formula & theory & phonon-limited basal-plane resistivity at 300 K [μΩ cm] & phonon resistivity ρ$_{ph}$ parallel to c at T = 300 K [μΩ cm] & total EPC strength λ & mean free path l$_e$ of conduction electrons at 300 K [nm] & measured \\
\hline
AlB2-type ScB$_2$ & GGA-PBEsol & 7.255 & 8.375 & 0.296 & 14.20 & resistivity 15 μΩ cm (295 K) \\